PET-OMAD-S (machine-learned potential) gives YAlN2 [R3m, no. 160] a volume of 14 Å³ per atom.
MACE-MPA-0 (machine-learned potential) predicts that In2AlAs3 [Cm, no. 8] (ordered, space group Cm) has a volume of 27 Å³ per atom.
DFT-LDA predicts that ordered Sc0.5In0.5N [C2/m, no. 12] has a volume of 12 Å³ per atom.
GGA-PBEsol predicts that Ga3As2P [P3m1, no. 156] has a volume of 22 Å³ per atom.
MACE-MPA-0 (machine-learned potential) gives CdZnS2 [Ima2] a volume of 23 Å³ per atom.
PET-OMat-S+D3(BJ) (machine-learned potential) gives NaCl-type sodium bromide a volume of 26 Å³ per atom. As measured, it has a volume of 26.64 Å³/atom (diffraction).
MACE-MPA-0 (machine-learned potential) gives SiO2 [P6222] a volume of 14 Å³ per atom. In the lab, SiO2 (P6222) shows a volume of 13.23 Å³/atom (diffraction).
DFT-LDA gives ordered GeS0.5Se0.5 [P2_1/m, no. 11] a volume of 20 Å³ per atom.
SevenNet-l3i5 (machine-learned potential) predicts that molybdenum mononitride (MoN) [P6_3/mmc, no. 194] (+1.6% biaxial strain parallel to (0001)) has a volume of 10 Å³ per atom. As measured, unstrained MoN (P63mc) has a volume of 10.01 Å³/atom (diffraction).
MACE-MPA-0 (machine-learned potential) predicts that Hf3Zr2CN4 [Immm, no. 71] (+1.2% biaxial strain parallel to (001)) has a volume of 12 Å³ per atom.
rigid-ion Morse (force field) gives CoNiTi2O6 [R3, no. 146] (uniaxial strain ∥ [0001]: +3.6%) (remark: not the ground state) a volume of 11 Å³ per atom.
SevenNet-0 (machine-learned potential) gives Sr2BiTaO6 [P4/mmm, no. 123] a volume of 16 Å³ per atom.
PW91+U gives ordered Zn0.5Cd0.5SnO3 [R3, no. 146] a volume of 12 Å³ per atom.
r²SCAN gives rock-salt cesium hydride [Fm-3m, no. 225] a volume of 32 Å³ per atom. As measured, it has a volume of 32.40 Å³/atom (diffraction).
Tersoff (force field) gives wurtzite gallium nitride (pressure: 5 GPa) a volume of 11 Å³ per atom. When GaN (P63mc) at ambient pressure is measured, the volume is 11.52 Å³/atom (diffraction).
PET-MAD-S 1.6 (machine-learned potential) predicts that TaNb2Ru9 [P4/mmm, no. 123] (uniaxial strain ∥ [110]: -2.4%) has a volume of 14 Å³ per atom.